Within DD-RSH-CAM, Na2Se in P63/mmc (against: water) is found to have a theoretical Eg (DD-RSH-CAM) of 3.89 eV.
Within r²SCAN, CeBiHf10O24 in P1 (no spin) is found to have an average volume per atom of 12.0 Å3/atom.
Within r2SCAN+rVV10, GaCl3 in R-3 is found to have an average volume per atom of 22.8 Å3/atom. In experiments on GaCl3 (C2/m), the volume is 29.31 Å³/atom (diffraction).
CaGd2MgAlSi3O11N in F222 (site: Gd5) was studied in r2SCAN+U ΔSCF, scaled to measurement, where its estimated lowest 4f→5d absorption energy of Ce³⁺ equals 1.90 eV.
CaRe9Ru50 in P-62m was studied in r²SCAN, where its heat of formation equals -0.01 eV atom⁻¹.
Within r²SCAN, PtSi in I4/mcm is found to have a decomposition energy ΔEd (compound minus competing phases) of 88 meV/atom and a D(EF) of 0.15 per eV per atom.
Within HSE06, Zn7Al2Ge7As16 in P-4 (no spin) is found to have a heat of formation of -0.26 eV atom⁻¹.
Rb2Cu2ThS4 in C2/m was studied in HSE06, where its magnetization M equals 0.00 μB per atom.